Calculated properties

Ta₂WMn (Fm-3m) by DFT-PBEsol -> volume 15.3 Å³/atom
SbTeBr (P3m1) by HSE06+D3 -> volume 33.3 Å³/atom
Mg₂ZnV₂O₈ (C2/m) by DFT-HSE06 -> volume 11.0 Å³/atom
VPt₈ (I4/mmm) by MEAM (force field) -> volume 14.8 Å³/atom
Pd2Au3In2 (C2/m) by MACE-MPA-0 (machine-learned potential) -> volume 18.2 Å³/atom
TaTi₃V₆Cu₂ (R3m) by DFT-HSE06 -> volume 14.3 Å³/atom
Ni₄Mn₃Fe (I4/mmm) by PET-OMat-S (machine-learned potential) (remark: doubtful: it relaxed to a cell whose proportions differ from the given one's by over 8%) -> volume 12.1 Å³/atom
MoAl₅ (R32) by EAM (force field) (remark: doubtful: it relaxed to a cell whose proportions differ from the given one's by over 8%) -> volume 17.2 Å³/atom [experimental value: MoAl5 (R-3c): volume = 15.47 Å³/atom (diffraction)]
Zn₂Lu₂AlGaSe₂Te₆ (P1) by DFT-PBEsol -> volume 31.1 Å³/atom
Sc2Rh4ZnAgB (I4mm) by DFT-PBEsol -> volume 14.2 Å³/atom
Cs₂MgCdAs₂ (P-4m2) by TPSS -> volume 32.4 Å³/atom
D024 TiPt₃ (P6₃/mmc) by DFT-PBEsol -> volume 14.8 Å³/atom [experimental value: TiPt3 (P-3m1): volume = 14.61 Å³/atom (diffraction)]
SrAu₂SnSe₄ (I222) by DFT-r2SCAN -> volume 28.8 Å³/atom
Ti4Ga3 (Cmmm) by DFT-PBEsol -> volume 15.3 Å³/atom
Ta₄Nb₃WIr₂ (Amm2) by DFT-PBEsol (remark: doubtful: it relaxed to a cell whose proportions differ from the given one's by over 8%) -> volume 16.7 Å³/atom
Na2H4InO4Cl (P4/nmm) by DFT-PBEsol -> volume 13.1 Å³/atom
Hf₂Ti₂P₅ (C2/m) by MS-B86bl -> volume 18.2 Å³/atom
YbBr2 (Pbcn) by DFT-HSE06 -> volume 34.3 Å³/atom [experimental value: YbBr2 (Pnnm): volume = 33.46 Å³/atom (diffraction)]
Ac2SeSH2 (C2/m) by DFT-HSE06 -> volume 20.9 Å³/atom
Pd₆InSn₇ (Cm) by DFT-r2SCAN -> volume 21.1 Å³/atom
BaSrMgHgN (Pmmm) by DFT-PBEsol -> volume 25.4 Å³/atom
Cd₂AlGaAs₂S₂ (Pm) by SevenNet-0 (machine-learned potential) -> volume 24.6 Å³/atom
V₂Fe₅ (I4/mmm) by MACE-MPA-0 (machine-learned potential) -> volume 12.1 Å³/atom
Zn2SeTe (I-42d) by DFT-r2SCAN -> volume 25.5 Å³/atom